DFT results

HfV2C2Si in P3m1 / r²SCAN / electronic density of states near the Fermi level (within about 0.2 eV): 0.596 states/eV per atom
AgSn₃ in Pm3̄m, No. 221 / GGA-PBE / formation enthalpy: 0.09 eV/atom
gamma-P₃N₅, -1.2% (001) biaxial strain / rSCAN / effective mass of electrons: 0.92 mₑ
Ba₂NaReO₆ in Fm3̄m, No. 225 / SevenNet-0 (machine-learned potential) / average volume per atom: 14.9 Å³/atom [expt.: volume = 14.18 Å³/atom (diffraction)]
PbSnI6, sheet, +1.2% biaxial strain in its plane / SevenNet-0 (machine-learned potential) / energy relative to the unstrained structure: 0.762 meV/atom / average in-plane stress (tensile positive): 0.136 N/m
Ir₄InAlB₄ in C2/m, No. 12 / PET-MAD-S 1.6 (machine-learned potential) (remark: doubtful: it relaxed to a cell whose proportions differ from the given one's by over 8%) / Voigt–Reuss–Hill shear modulus: 78.20 GPa / E_VRH: 205.8 GPa
Mg2HfGeO6 in R3 / GGA-PBE / ρ_calc: 6.020 g/cm^3 / nearest-neighbor distance averaged over all atoms: 1.981 angstrom / cell length a: 5.196 angstrom / c-axis lattice parameter: 14.01 angstrom / avg. NN distance at the Hf site (6 neighbors): 2.108 angstrom
ordered ZnS₀.₅Se₀.₅ in Cm, No. 8, +5.4% [001]/[010] shear strain / HSE06@PBE / theoretical band-gap energy: 2.67 eV
Pt₄AlTlP₃I₃ in P3m1, No. 156, -1.5% strain applied along the [0001] axis / GGA-PBE / electronic density of states near the Fermi level (within about 0.4 eV): 0.418 states/eV per atom
WS₂, 2D sheet / Stillinger-Weber (force field) (remark: without LO-TO splitting) / highest optical phonon frequency at Γ: 486 cm⁻¹
Al4P2AsSb in Pmm2, +2% uniaxial strain along [010], other dimensions held / SevenNet-l3i5 (machine-learned potential) (remark: without LO-TO splitting) / highest optical phonon frequency at Γ: 367 cm⁻¹
ordered Ga₀.₅Al₀.₅P in P3m1, No. 156 / PET-OMAD-S (machine-learned potential) / average volume per atom: 20.3 Å³/atom
NaLiTaNbO₆ in R3, No. 146 / DFT-LDA / theoretical E_g^dir: 3.081 eV
ordered In₀.₅Ga₀.₅Sb in P3m1, No. 156 / PET-OMAD-S+D3(BJ) (machine-learned potential) / lowest zone-center optical phonon frequency (negative if imaginary): 26.46 cm⁻¹
Fe₂O₃ in R3̄c, No. 167, -4.5% (0001) biaxial strain / GGA-PBEsol / out-of-plane strain ε_⊥ for the (0001) orientation: 5.645 %
ordered Ga₁.₅Al₀.₅O₃ in R3, No. 146, -2.4% strain applied along the [11̄00] axis / MACE-MPA-0+D3(BJ) (machine-learned potential) / energy relative to the unstrained structure: 5.434 meV/atom / applied uniaxial stress (σ > 0 for tension): -7.723 GPa
NdOCl in P4/nmm, No. 129, +1.5% strain applied along the [100] axis / GGA-PBEsol / c-axis lattice parameter: 6.651 angstrom / ρ_calc: 6.159 g/cm^3 / nearest-neighbor distance averaged over all atoms: 2.541 angstrom / shortest Cl–neighbor distance in the first coordination shell: 3.042 angstrom / maximum distance from Cl to its first-shell neighbors: 4.016 angstrom / average lateral strain: -0.452 % [expt.: unstrained NdOCl (PbFCl type, P4/nmm): a = 4.018, c = 6.782 Å]
NaLaZr₂O₆ in Fm3̄m, No. 225 / r²SCAN / theoretical band-gap energy: 3.29 eV
Ta₂CN in P3m1, No. 156, -3% (0001) biaxial strain / MACE-MPA-0 (machine-learned potential) / energy relative to the unstrained structure: 18.53 meV/atom / average in-plane stress (σ_xx + σ_yy)/2 (tensile > 0): -8.045 GPa
Mo₃O in P3̄1c, No. 163, under 3 GPa pressure / GGA-PBEsol / average volume per atom: 12.9 Å³/atom
ordered WGe₀.₂Si₁.₈ in Fmm2, No. 42, -0.8% strain applied along the [010] axis / GGA-PBE / average volume per atom: 13.8 Å³/atom
HfZrSe4 in R-3m, at 6 GPa / r²SCAN / cell length a: 4.927 angstrom / c-axis lattice parameter: 17.68 angstrom / ρ_calc: 7.851 g/cm^3 / nearest-neighbor distance averaged over all atoms: 2.635 angstrom / avg. NN distance at the Se site (4 neighbors): 2.805 angstrom
HfZr₂MoC₂N₂ in Cm, No. 8, +1.5% (001) biaxial strain / r²SCAN / average volume per atom: 12.6 Å³/atom
AgAl₃ in P4/mmm, No. 123, -1% (001) biaxial strain / DFT-LDA / electronic density of states near the Fermi level (within about 0.2 eV): 0.356 states/eV per atom
GeBi₂Te₄ in R3̄m, No. 166, -3% (0001) biaxial strain / r²SCAN+rVV10 (remark: without LO-TO splitting) / highest optical phonon frequency at Γ: 164 cm⁻¹ [expt.: unstrained GeBi2Te4 (R-3m): highest zone-centre phonon = 152 cm⁻¹ (single crystal, 300 K, Raman scattering)]
CaBi₂O₆ in P4₂/mnm, No. 136 / revTPSS / theoretical band-gap energy: 0.00 eV
SbB₅P₆ in Cm, No. 8 / GGA-PBE / average volume per atom: 14.3 Å³/atom
Hf3Si3N8 in R3, +0.75% uniaxial strain along [0001] / PET-MAD-S 1.6+D3(BJ) (machine-learned potential) / average volume per atom: 11.5 Å³/atom
Ga₂S₂Te in I4₁md, No. 109 / DFT-LDA (remark: doubtful: it includes the strain energy of another functional's geometry) / formation enthalpy: -0.61 eV/atom
Mg₃SeTe₂ in P3m1, No. 156 / GW (G0W0@LDA) / theoretical E_g^dir: 2.996 eV
ZnHfO₃ in R3c, No. 161 / GGA-PBEsol / ρ_calc: 8.442 g/cm^3 / nearest-neighbor distance averaged over all atoms: 2.000 angstrom / cell length a: 5.274 angstrom / c-axis lattice parameter: 14.30 angstrom / avg. NN distance at the Hf site (6 neighbors): 2.085 angstrom
Sc₃PO₇ in R3m, No. 160 / GGA-PBEsol / theoretical E_g^dir: 4.917 eV